We ran r2SCAN+rVV10 on Zn2InCrTe4 in P-3m1, no. 164 (remark: the magnetic order is undecided) and found that its maximum local magnetic moment is 3.26 Bohr magnetons, its saturation magnetization is 0.16 T, its abs((N_↑ − N_↓)/(N_↑ + N_↓)) at EF is 76 % and its energy of the lowest non-ferromagnetic order relative to the ferromagnetic state is 2 meV per magnetic atom.
We ran r2SCAN+rVV10 on Cr3TiO6 in P1, no. 1 (remark: the magnetic order is undecided) and found that its maximum local magnetic moment is 2.38 Bohr magnetons, its saturation magnetization is 0.24 T, its abs((N_↑ − N_↓)/(N_↑ + N_↓)) at EF is 100 % and its energy of the lowest non-ferromagnetic order relative to the ferromagnetic state is -66 meV per magnetic atom.
When Mn5O8 in R-3m is calculated with r2SCAN+U, the maximum local magnetic moment is 3.88 Bohr magnetons, the saturation magnetization is 0.00 T and the energy of the lowest non-ferromagnetic order relative to the ferromagnetic state is -15 meV per magnetic atom. Measurements on Mn5O8 (C2/m) find an ordered moment of 3.8 μB (for Mn, 9 K, neutron powder diffraction).
We ran r2SCAN+U on BiNi3O6 in R3 and found that its maximum local magnetic moment is 1.71 Bohr magnetons, its saturation magnetization is 0.11 T, its abs((N_↑ − N_↓)/(N_↑ + N_↓)) at EF is 100 % and its energy of the lowest non-ferromagnetic order relative to the ferromagnetic state is -7 meV per magnetic atom.
When LiCoP2O7 in P21, no. 4 is calculated with r2SCAN+U, the maximum local magnetic moment is 3.06 Bohr magnetons, the saturation magnetization is 0.00 T and the energy of the lowest non-ferromagnetic order relative to the ferromagnetic state is -16 meV per magnetic atom.
When CsCrO2 in I-42d is calculated with r2SCAN, the maximum local magnetic moment is 2.34 Bohr magnetons, the saturation magnetization is 0.48 T, the abs((N_↑ − N_↓)/(N_↑ + N_↓)) at EF is 100 % and the energy of the lowest non-ferromagnetic order relative to the ferromagnetic state is 45 meV per magnetic atom.
When Co5Ru3P4 in Pm, no. 6 is calculated with r2SCAN, the maximum local magnetic moment is 1.50 Bohr magnetons, the saturation magnetization is 0.50 T, the abs((N_↑ − N_↓)/(N_↑ + N_↓)) at EF is 38 % and the energy of the lowest non-ferromagnetic order relative to the ferromagnetic state is 17.4 meV per magnetic atom.
When GdAu2Ge2 in I4/mmm, no. 139 is calculated with r2SCAN, the maximum local magnetic moment is 7.11 Bohr magnetons, the saturation magnetization is 0.00 T, the abs((N_↑ − N_↓)/(N_↑ + N_↓)) at EF is 0.0 % and the energy of the lowest non-ferromagnetic order relative to the ferromagnetic state is -10 meV per magnetic atom.
We ran r2SCAN+U on CsMnF4 in P-62m and found that its maximum local magnetic moment is 3.26 Bohr magnetons, its saturation magnetization is 0.00 T and its energy of the lowest non-ferromagnetic order relative to the ferromagnetic state is -34 meV per magnetic atom. In the lab, CsMnF4 (P4/n) shows an ordered moment of 4 μB (for Mn, 2.2 K, neutron powder diffraction).
When GdRh3Si2 in Imma, no. 74 is calculated with r2SCAN, the maximum local magnetic moment is 7.07 Bohr magnetons, the saturation magnetization is 0.87 T, the abs((N_↑ − N_↓)/(N_↑ + N_↓)) at EF is 3 % and the energy of the lowest non-ferromagnetic order relative to the ferromagnetic state is 6 meV per magnetic atom.
We ran HSE06+D3 on α-Fe2O3 in R-3c, no. 167 and found that its maximum local magnetic moment is 3.92 Bohr magnetons, its saturation magnetization is 0.00 T and its energy of the lowest non-ferromagnetic order relative to the ferromagnetic state is -256 meV per magnetic atom. In experiments on it, the ordered moment is 5 μB (α, corundum, for Fe) and the saturation magnetisation is 0.00276 T (hematite (α), weak parasitic ferromagnetism, approximate).
When Co2FeInSe4 in I212121, no. 24 is calculated with r2SCAN, the maximum local magnetic moment is 3.15 Bohr magnetons, the saturation magnetization is 0.00 T, the abs((N_↑ − N_↓)/(N_↑ + N_↓)) at EF is 0.0 % and the energy of the lowest non-ferromagnetic order relative to the ferromagnetic state is -77.5 meV per magnetic atom.